DFT results

[r2SCAN] tetragonal GaAuS2 (I-42d) (remark: without LO-TO splitting): ω_max(Γ) = 354 1/cm
[PBEsol] cubic GaOsNbMg (F-43m): harmonic mean of the directional hole effective masses = 0.463 m₀, polycrystalline shear modulus in the Voigt-Reuss-Hill approximation = 65.00 GPa, VRH Young's modulus = 174.3 GPa, c11 = 218.6 GPa, c12 = 165.0 GPa
[LDA] tetragonal CuNb5 (P4/mmm): volume = 16 Å³/atom
[PBEsol] tetragonal AlPdCaSi2 (I-4m2), +3.6% biaxial (100) strain at constant perpendicular cell length: computed band gap = 0.0 eV
[r2SCAN] rhombohedral HInSe2 (R3m): harmonic mean of the directional hole effective masses = 0.787 m₀
[r2SCAN+rVV10] rhombohedral FeLaO3: computed band gap = 0.0 eV
[r2SCAN] orthorhombic YMg5 (Cmmm), strained +1.2% in shear between [001] and [100] (remark: without LO-TO splitting): ω_max(Γ) = 244 1/cm
[PBEsol] trigonal Au2Co2Mo (P-3m1): formation energy per atom = 0.2 eV/atom
[r2SCAN] trigonal Au9VNb2 (P-3m1): density of states N(E) averaged over approximately EF ± 0.4 eV = 0.800 states/eV per atom, spin polarization near EF = 20.91 %, highest Γ-point phonon frequency of the simulation cell = 174.2 1/cm, maximum local spin moment = 2.885 Bohr magnetons
[HSE06] hexagonal VMoP (P-62m) (remark: doubtful: it includes the strain energy of another functional's geometry): formation energy per atom = -0.7 eV/atom
[PET-OMAD-S (machine-learned potential)] B2 GaCo, -1% [001] uniaxial strain: minimum optical phonon frequency ω_min at the Γ point (imaginary modes negative) = 236.5 1/cm
[PBEsol] cubic Cu3SbS4 (P-43m): ν (Hill average) = 0.359, vL (polycrystal) = 4.901 km s⁻¹, transverse elastic wave velocity in the polycrystal = 2.297 km s⁻¹, Debye temperature ΘD from the average sound velocity = 288.5 K
[optB86b-vdW+U] EuAuGe (P-6m2): mean Fermi speed = 5.823 10⁵ m/s, spin polarization near EF = 10.39 %, maximum local spin moment = 6.717 Bohr magnetons
[HSE06] monoclinic NbTaSr2O7 (Cm): computed band gap = 5.9 eV
[r2SCAN] rhombohedral In5PSb4 (R3m), +3% biaxial (0001) strain at constant perpendicular cell length: density of states N(E) averaged over approximately EF ± 0.2 eV = 0.051 states/eV per atom, strain energy = 19.45 meV/atom, mean in-plane stress (negative in compression) = 2.908 GPa
[r2SCAN] NbTi3Sb2P2 (P3m1), +3% uniaxial strain along [0001]: computed band gap = 0.0 eV
[PBEsol] cubic Sr4Se3S (Pm-3m): K0 = 47 GPa
[PBEsol] orthorhombic VYO4 (Cmcm): K0 = 70 GPa [measured: VYO4 (I41/amd): bulk modulus 130 GPa (powder, high-pressure X-ray diffraction in nitrogen)]
[HSE06] tetragonal ZnPd5V (P4/mmm): formation energy per atom = -0.3 eV/atom
[HSE06] cubic NbK3Se4 (I-43m): computed minimum direct band gap = 2.577 eV, harmonic mean of the directional hole effective masses = 1.004 m₀
[PBEsol] tetragonal PtSO4 (I-4): minimum optical phonon frequency ω_min at the Γ point (imaginary modes negative) = 172.4 1/cm, average ε∞ = 4.825, orientation-averaged phonon thermal conductivity at 300 K = 18.25 W/mK, lattice thermal conductivity perpendicular to the c axis at 300 K = 24.84 W/mK, isotropic average of the lattice thermal conductivity tensor at 300 K in the absence of isotopic disorder = 18.32 W/mK, direction-averaged n(0) = 2.196
[r2SCAN+rVV10] TiTaMg2 (P4/mmm): volume = 19 Å³/atom
[PET-OMAD-S (machine-learned potential)] tetragonal TaScO4 (I41md): c44 = 90.46 GPa, ν (Hill average) = 0.315, vL (polycrystal) = 6.777 km s⁻¹, transverse elastic wave velocity in the polycrystal = 3.520 km s⁻¹, Debye temperature ΘD from the average sound velocity = 515.4 K
[PET-OMat-S (machine-learned potential)] tetragonal AlPt2Zr2Sb (I-42d): formation energy per atom = -1.0 eV/atom
[GAM] hexagonal MgO (P63/m): volume = 15 Å³/atom [measured: MgO (Fm-3m): volume 9.34 Å³/atom (296 K, diffraction)]
[PET-OMat-S+D3(BJ) (machine-learned potential)] Sc3InN4 (Pmmm), -2.4% biaxial strain in the (010) plane: strain energy = 18.92 meV/atom, mean in-plane stress (negative in compression) = -11.60 GPa
[r2SCAN] tetragonal Pd4W (I4/m): product of resistivity and electron mean free path along the c direction = 10.39 10⁻¹⁶ Ω m²
[SCAN0] trigonal Al2InNAs2 (P3m1), biaxially strained by +3% in the (0001) plane: computed band gap = 1.0 eV
[r2SCAN+D3(BJ)] β-Y2Si2O7 (C2/m): static dielectric constant κ = 9
[LAK] fcc Ag, biaxially strained by +3% in the (111) plane: density of states N(E) averaged over approximately EF ± 0.2 eV = 0.278 states/eV per atom, mean Fermi speed = 14.41 10⁵ m/s, ħω_p (directional average) = 8.827 eV, ħω_p,ab = 8.791 eV, Drude ħω_p (c-axis component) = 8.898 eV, direction-averaged ρλ = 9.330 10⁻¹⁶ Ω m² [measured: unstrained Ag (Fm-3m): plasma energy 9.2 eV (Drude fit with constant interband permittivity), plasma energy 9.1 eV (Drude model parameter)]
[PBEsol] rhombohedral AuSr2O2Br (R-3m): minimum optical phonon frequency ω_min at the Γ point (imaginary modes negative) = 52.95 1/cm, average ε∞ = 4.006, direction-averaged n(0) = 2.001, optical birefringence (extraordinary minus ordinary) = -0.006
[r2SCAN] tetragonal GaIn2AsSb2 (I-4m2): formation energy per atom = -0.3 eV/atom